{"compound": "tetragonal CuTa", "space_group": "#129", "method": "MS2", "remark": "doubtful: it includes the strain energy of another functional's geometry", "E − E(CuPt-type) [meV/atom]": -140.3}
{"compound": "rhombohedral Al2Sc3N5", "space_group": "#166", "system": "(0001)-plane biaxial strain: -1.5%", "method": "PBE", "volume per atom [Å^3/atom]": 10.1}
{"compound": "monoclinic AlGaO3", "space_group": "#8", "system": "(001)-plane biaxial strain: +1.5%", "method": "PET-OMat-S (machine-learned potential)", "total energy per atom referenced to zero strain [meV/atom]": 5.291, "average of the two in-plane principal stresses (tension taken as positive) [GPa]": 5.355}
{"compound": "rock-salt SnS", "method": "LDA", "volume per atom [Å^3/atom]": 23.0, "experimental value": "volume = 24.39 Å³/atom (diffraction)"}
{"compound": "B2 MgLi", "system": "3 GPa", "method": "r2SCAN", "DOS near EF (about ±0.2 eV) [states/eV per atom]": 0.374, "mean Fermi speed [10⁵ m/s]": 9.988}
{"compound": "monoclinic AlIn6As5Sb2", "space_group": "#8", "method": "PBE+D3", "remark": "doubtful: it includes the strain energy of another functional's geometry", "E_form [eV atom⁻¹]": -0.22}
{"compound": "Y2ScInN4", "space_group": "R3m", "system": "at 16 GPa", "method": "PBEsol", "unit-cell parameter a [Å]": 3.271, "c-axis length [Å]": 31.39, "mass density [g/cc]": 6.741, "average nearest-neighbor distance ⟨dNN⟩ [Å]": 2.277, "min. Y–1NN distance [Å]": 2.313, "distance from Y to its farthest first-shell neighbor [Å]": 2.354}
{"compound": "GeTi3O8", "space_group": "P312", "method": "r2SCAN", "remark": "doubtful", "conduction-band effective mass [mₑ]": 1.58}
{"compound": "rhombohedral NiRu", "space_group": "#166", "system": "(0001) biaxial strain, ε∥ = +2%, ε⊥ = 0", "method": "WC", "DOS near EF (about ±0.2 eV) [states/eV per atom]": 1.491}
{"compound": "YScInN3", "space_group": "P-3m1", "system": "P-3m1 order with 0% unlike pairs", "method": "PET-OMat-S (machine-learned potential)", "relative energy vs. P3m1 ordering [meV/atom]": -4.923}
{"compound": "rhombohedral TaSi4C5", "space_group": "#160", "method": "PET-OMat-S (machine-learned potential)", "bulk elastic modulus [GPa]": 201}
{"compound": "monoclinic LuCsC2O6", "space_group": "#15", "system": "+2% strain along the [100] axis, no transverse cell relaxation", "method": "PBEsol", "remark": "doubtful", "orientationally averaged effective hole mass (harmonic average) [mₑ]": 2.637}
{"compound": "CdSnSe2", "space_group": "P4mm", "method": "PBEsol", "DOS near EF (about ±0.2 eV) [states/eV per atom]": 0.219, "mean Fermi speed [10⁵ m/s]": 4.416}
{"compound": "rhombohedral La2CH", "space_group": "#166", "method": "SevenNet-l3i5 (machine-learned potential)", "lowest ω_opt(Γ) (< 0 if imaginary) [cm^-1]": 82.43}
{"compound": "NbCr2RuCN", "space_group": "Pm", "system": "+1% biaxial strain in the (001) plane", "method": "PBE", "DOS near EF (about ±0.4 eV) [states/eV per atom]": 0.699, "total energy per atom referenced to zero strain [meV/atom]": 2.851, "average of the two in-plane principal stresses (tension taken as positive) [GPa]": 4.002}
{"compound": "GeSi6C7", "space_group": "R3m", "method": "PBEsol", "volume per atom [Å^3/atom]": 10.6}
{"compound": "LiFeS2O8", "space_group": "C2/m", "method": "PBEsol", "E_form [eV atom⁻¹]": -1.56}
{"compound": "monoclinic Ta2ScLuO8", "space_group": "#3", "system": "+1.5% strain applied along the [001] axis", "method": "PBE", "distance from Lu to its farthest first-shell neighbor [Å]": 2.292, "average strain perpendicular to the loading direction [%]": -0.458}
{"compound": "Bi5Sb3Se12", "space_group": "Pm", "method": "r²SCAN+D3(BJ)", "E_form [eV atom⁻¹]": -0.37}
{"compound": "GeTiO3", "space_group": "P4mm", "method": "GLLB-SC", "theoretical electronic band gap [eV]": 2.91}
{"compound": "tetragonal TaTiBa2O6", "space_group": "#123", "system": "(001)-plane biaxial strain: +1%", "method": "PBEsol", "volume per atom [Å^3/atom]": 13.3}
{"compound": "hexagonal AlHf4N3", "space_group": "#194", "method": "PET-OMat-S (machine-learned potential)", "lowest ω_opt(Γ) (< 0 if imaginary) [cm^-1]": 35.57}
{"compound": "HfGe2TaO8", "space_group": "C222", "method": "PBE", "mass density [g/cc]": 6.761, "average nearest-neighbor distance ⟨dNN⟩ [Å]": 1.987, "unit-cell parameter a [Å]": 5.510, "length of lattice vector b [Å]": 10.24, "c-axis length [Å]": 5.509, "average Ta-site bond length (6 nearest neighbors) [Å]": 2.002}
{"compound": "orthorhombic In3CuNi2", "space_group": "#65", "method": "LDA", "theoretical electronic band gap [eV]": 0.00}